Simulation summary

Crystal, Symmetry, Case, Method, Computed E_g [eV], expt.
orthorhombic SnGe₂SiO₈, Pmmm, -, DFT (LDA), 1.29, -
cubic MgAgAuSn, F-43m, -, DFT-PBEsol, 0.00, -
cubic Sr₂HfGeO₆, Fm-3m, lattice fixed to that of Sr₂HfSnO₆, hybrid DFT (HSE06), 4.57, -
β-NaFeO2-type ZnGeN₂, -, -1% biaxial strain parallel to (001), DFT-PBEsol, 1.70, unstrained ZnGeN2 (Pna21): band gap = 3.42 eV (powder)